First-principles data

Measurements on Ge0.25Si0.75 (diamond-type random alloy, Fd-3m) find a highest zone-centre phonon of 502 cm⁻¹ (film, 300 K, Raman scattering). When rhombohedral ordered Ge0.25Si0.75 (space group R3m) (biaxial ε∥ = -1%, (0001) plane) is calculated with r²SCAN (remark: without LO-TO splitting), the maximum zone-center phonon frequency (no LO-TO splitting) is 510 1/cm.